DFT results

crystal  symmetry  case  theory  remark  maximum zone-center phonon frequency (no LO-TO splitting) [1/cm]  experiment
rock-salt GaTe  -  -1% uniaxial strain along [111]  DFT-r2SCAN  without LO-TO splitting  76  unstrained GaTe (monoclinic, C2/m): highest zone-centre phonon 283.8 cm⁻¹ (angle-resolved polarized Raman)
α-WP2  -  +3% uniaxial strain along [100], other dimensions held  DFT-r2SCAN  without LO-TO splitting  441  unstrained WP2 (C2/m): highest zone-centre phonon 508 cm⁻¹ (single crystal, Raman scattering)
rhombohedral Zn2KBO3Cl2  R32  +0.75% biaxial strain in the (0001) plane  PBE0  without LO-TO splitting  1272  -
tetragonal Ag2Ca2SeTeF2  P4mm  -  DFT-HSE06  without LO-TO splitting  287  -
tetragonal CuBiSeO  P4/nmm  -0.75% biaxial strain in the (001) plane  DFT-PBEsol  without LO-TO splitting  426  -
monoclinic SnPbTeSe  P2_1/m  +1.2% shear strain between [100] and [010]  PET-OMat-S (machine-learned potential)  without LO-TO splitting  119  -
C49 HfSi2  Cmcm  -  HSEsol  without LO-TO splitting  458  -
orthorhombic NiB  Cmcm  -3% uniaxial strain along [010]  HISS  without LO-TO splitting  832  -
orthorhombic Al4Cu3W  Cmmm  -  DFT-HSE06  without LO-TO splitting  337  -
monoclinic CaSrBa2Se4  P2/m  -  DFT-PBEsol  without LO-TO splitting  184  -
trigonal Zn4HgCdTe6  P3m1  -  Stillinger-Weber (force field)  without LO-TO splitting  273  -
orthorhombic SnAgCuY2  Amm2  at 2 GPa  DFT-HSE06  without LO-TO splitting  190  -
rhombohedral TlZnAsSe  R3m  -  PET-OMat-S (machine-learned potential)  without LO-TO splitting  206  -
GaN  -  -  DFT-PBEsol  without LO-TO splitting  678  highest zone-centre phonon 692 cm⁻¹ (300 K, inelastic x-ray scattering)
NiAs-type NbS  -  -1.5% biaxial strain in the (10-10) plane  DFT (LDA)  without LO-TO splitting  416  -
Pt4ZnGa3Ge4  P-43m  -  MACE-MPA-0 (machine-learned potential)  without LO-TO splitting  183  -